Calculated properties

When Ga4SnO8 (C2/m) is calculated with the Bethe-Salpeter equation for an X-ray absorption spectrum (on r2SCAN's bands) (remark: at one of O's 4 sites), the cross-section at the first peak of the O K edge by the Bethe-Salpeter equation is 2.01 Mb.
In experiments on PbSe (Fm-3m), the density is 8.1 g/cm³ (300 K). When orthorhombic PbSe (lead monoselenide) (Cmcm, orthorhombic) is calculated with vdW-DF3-opt2, the density is 8.33 g/cm³ and the energy above competing phases is 45 meV/atom.
We ran Meep, on r2SCAN on tetragonal LiPrSb (P4/nmm, tetragonal) and found that its contrast of the mask's dense lines is 93.1 % and its mask's difference in best focus between two pitches is 11.1 nm.
When orthorhombic Li3SbS4 (lithium tetrathioantimonate) (Pmn2_1, orthorhombic) is calculated with HSE06, on the structure from r2SCAN, the electronic permittivity in HSE06 is 4.00.
When monoclinic RbSr2BiO5 (P2_1/c, monoclinic) is calculated with DFT-HSE06, the computed least direct gap is 3.04 eV.
When orthorhombic Y4GeTe3 (Cmmm, orthorhombic) is calculated with DFT-r2SCAN, the magnetic moment is 0.00 μB per atom.
In the lab, CrPO4 (Imma) shows a volume of 11.74 Å³/atom (diffraction). When β-CrPO4 (Cmcm) is calculated with r2SCAN+U, the volume is 10.3 Å³ per atom.
We ran Boltzmann equation in r2SCAN on Ca2CuCoN2 (Pmmm) (remark: without scattering by spins) and found that its ratio of the best direction's lattice thermal conductivity to the worst's at 300 K by the Boltzmann equation in r2SCAN is 4.70, its lattice thermal conductivity in its worst direction at 300 K by the Boltzmann equation in r2SCAN is 6.22 W/(m K) and its mean lattice thermal conductivity at 300 K by the Boltzmann equation in r2SCAN is 18.43 W/(m K).
We ran Boltzmann equation in r2SCAN, with Ge's mass set to 28.1 on orthorhombic Cu2GeO3 (Cmc2_1, orthorhombic) (temperature: 300, mass of: Ge, mass: 28.1) and found that its share of the lattice thermal conductivity that is tunnelling between modes at 300 K by the Boltzmann equation in r2SCAN, with one element's mass changed is 15.33 %, its share of the heat-carrying phonons' scattering that is by four-phonon collisions at 300 K by the Boltzmann equation in r2SCAN, with one element's mass changed is 21.9 %, its free path beyond which half of the heat is carried at 300 K by the Boltzmann equation in r2SCAN, with one element's mass changed is 4.2 nm, its lattice thermal conductivity along a at 300 K by the Boltzmann equation in r2SCAN, with one element's mass changed is 2.91 W/(m K), its lattice thermal conductivity along b at 300 K by the Boltzmann equation in r2SCAN, with one element's mass changed is 1.91 W/(m K) and its lattice thermal conductivity along c at 300 K by the Boltzmann equation in r2SCAN, with one element's mass changed is 2.17 W/(m K).
When orthorhombic VAs (vanadium monoarsenide) (Cmcm, orthorhombic) is calculated with time-dependent r2SCAN, the main peak of electron energy loss by TDDFT is 20.5 eV.
When orthorhombic Sc5AsSe4 (Immm, orthorhombic) is calculated with DFT-r2SCAN, the phonon-limited resistivity at 300 K along the best direction is 35.06 μΩ cm.
We ran r2SCAN+rVV10 on tetragonal Cd2GeTe4 (I-4, tetragonal) and found that its magnetic moment is 0.00 μB per atom.
When rhombohedral Sc4C2S (R-3m, rhombohedral) is calculated with DFT-r2SCAN, the volume is 16.5 Å³ per atom.
Experiment gives ZnP2 (P43212) a smallest direct gap of 2.46 eV (at an unstated temperature) and a density of 3.51 g/cm³ (tetragonal). When alpha-zinc diphosphide is calculated with DFT-HSE06, the computed least direct gap is 2.30 eV, the density is 3.53 g/cm³ and the energy above competing phases is -116 meV/atom.
When monoclinic Nb8InC4 (C2/m, monoclinic) is calculated with phonons alone in r2SCAN, at 300 K, the mean free path of electrons at 300 K in r2SCAN is 3.5 nm.
In the lab, Ir3Si (I4/mcm) shows a formation enthalpy of -36.7 kcal/mol (298 K). We ran DFT-PBEsol on tetragonal Ir3Si (I4/mcm, tetragonal) and found that its formation energy is -0.41 eV per atom.
When monoclinic Zr2Nb2C3 (C2/m, monoclinic) is calculated with anisotropic Eliashberg theory in r2SCAN, the superconducting temperature by anisotropic Eliashberg theory in r2SCAN, with any correction for spin-orbit coupling is 0.0 K.
When monoclinic ZrTa5C6 (C2/m, monoclinic) is calculated with r2SCAN with the coupling to phonons, the Sommerfeld coefficient γ in r2SCAN is 14.70 mJ/(mol K²).
When HfTiCu (P4/nmm) is calculated with the bands' velocities (r2SCAN, with PBEsol's spin-orbit correction), the plasma energy in r2SCAN, with any correction for spin-orbit coupling is 3.04 eV.
We ran r2SCAN+U with independent particles and r2SCAN+U's gap on Fe11TiO16 (Pnnm) and found that its spread of the onset of absorption between polarisations is 0.06 eV, its electronic permittivity by independent particles is 6.34, its absorption coefficient at 589 nm is 2.95 per μm and its limiting solar efficiency of a film 50 nm thick is 11.1 %.
We ran DFT-r2SCAN on the (3-1-21) face of rhombohedral Ag6BiF12 (R-3, rhombohedral) and found that its surface energy is 0.26 J/m².
We ran DFT-r2SCAN on Ca2VWO6 (P21/c) and found that its density is 5.92 g/cm³, its energy above competing phases is -12 meV/atom and its cohesive energy is 6.29 eV/atom.
When spinel manganese(II) chromite is calculated with Boltzmann equation in r2SCAN+U, the share of the lattice thermal conductivity that is tunnelling between modes at 300 K by the Boltzmann equation in r2SCAN+U is 1.49 % and the mean width of the phonons, as a share of their frequency, at 300 K by the Boltzmann equation in r2SCAN+U is 0.51 %.
When monoclinic SrAlSiN3 (Cc, monoclinic) (temperature: 300) is calculated with DFT-r2SCAN, the lattice thermal conductivity along c at 300 K by the Boltzmann equation in r2SCAN is 20.70 W/(m K).
When the (001) face of monoclinic Ag2HgSiTeS3 (Cm, monoclinic) is calculated with r2SCAN+rVV10, the surface energy is 0.42 J/m².
When triclinic Sr4ZrN4 (P-1, triclinic) is calculated with DFT-HSE06, the computed least direct gap is 1.92 eV.
We ran DFT-r2SCAN on monoclinic LiCaZn (C2/m, monoclinic) and found that its formation energy is -0.15 eV per atom.
Experiment gives Sr4Ta2O9 (cubic) a band gap of 4.81 eV (powder). We ran DFT-HSE06 on trigonal Sr4Ta2O9 (P-3c1, trigonal) and found that its computed band gap is 5.79 eV.
We ran DFT-HSE06 on orthorhombic Na2CrO4 (sodium chromate(VI)) (Cmcm, orthorhombic) and found that its computed least direct gap is 4.27 eV.
When B2 cobalt monoaluminide (Pm-3m, cubic) (gap: HSE06, wavelength: 193, period: 100, width: 30, height: 150) is calculated with Meep, on r2SCAN, the wire-grid extinction ratio at 193 nm is 29.0 dB and the wire-grid transmittance at 193 nm is 28 %.
We ran DFT-r2SCAN on the (0001) face of hexagonal Ti5Sn3 (P6_3/mcm, hexagonal) and found that its work function is 3.56 eV.
We ran Boltzmann equation in r2SCAN on monoclinic Ga2Si2O7 (P2_1/c, monoclinic) and found that its share of the lattice thermal conductivity that is tunnelling between modes at 300 K by the Boltzmann equation in r2SCAN is 3.67 %, its ratio of the lattice thermal conductivity in r2SCAN at 300 K in the best direction to that in the worst is 1.33, its lattice thermal conductivity in r2SCAN at 300 K in the worst direction is 8.67 W/(m K), its mean width of the phonons, as a share of their frequency, in r2SCAN at 300 K is 1.5 % and its mean lattice thermal conductivity at 300 K by the Boltzmann equation in r2SCAN is 10.22 W/(m K).